First-principles data

| Crystal | Space group | Theory | Remark | Result | measured |
|---|---|---|---|---|---|
| cubic BSb | - | HSEsol | - | cell parameter a 5.196 Å | - |
| 1T-NiTe2 | P-3m1 | GGA-PBEsol | - | cell parameter a 3.834 Å; c-axis lattice parameter 5.137 Å | a = 3.861, c = 5.297 Å (CdI2 type) |
| CdCl2-type FeCl2 | - | revPBE | it relaxed far from the starting structure | cell parameter a 3.596 Å; c-axis lattice parameter 24.042 Å | a = 3.58, c = 17.55 Å (CdCl2 type, X-ray powder diffraction) |
| B1 SrO | - | LAK | - | cell parameter a 5.209 Å | a = 5.16 Å (cubic) |
| D022 TiAl3 | I4/mmm | BEEF-vdW | - | cell parameter a 3.839 Å; c-axis lattice parameter 8.599 Å | a = 3.85 Å (tI8) |
| pyrochlore Cd2Re2O7 | - | HSE06+D3 | - | cell parameter a 10.149 Å | a = 10.223 Å (α-pyrochlore) |
| B19 TiPt | Pmma, No. 51 | revPBE+D3 | - | cell parameter a 4.543 Å; cell length b 2.723 Å; c-axis lattice parameter 4.780 Å | a = 4.59 Å (powder, X-ray diffraction, on the paper's own axes) |
| defect chalcopyrite HgGa2S4 | I-4, No. 82 | optB88-vdW | - | cell parameter a 5.589 Å; c-axis lattice parameter 10.342 Å | a = 5.507, c = 10.23 Å (defect chalcopyrite, 298 K) |
| alpha-NbO2 | I4_1/a, No. 88 | r²SCAN | - | cell parameter a 13.721 Å; c-axis lattice parameter 5.988 Å | a = 13.7, c = 5.987 Å (diffraction) |
| Tl3PS4 | Pnma, No. 62 | revPBE | it relaxed far from the starting structure | cell parameter a 9.539 Å; cell length b 12.149 Å; c-axis lattice parameter 9.527 Å | a = 8.733, b = 10.849, c = 8.959 Å (diffraction, on the paper's own axes) |
| B20 CoSi | - | rVV10 | - | cell parameter a 4.451 Å | a = 4.44 Å (FeSi type (B20)) |
| CsSbSe2 | P2_1/c, No. 14 | BEEF-vdW | - | cell parameter a 8.195 Å; cell length b 10.416 Å; c-axis lattice parameter 7.601 Å; angle between the a and c axes 101.86 ° | - |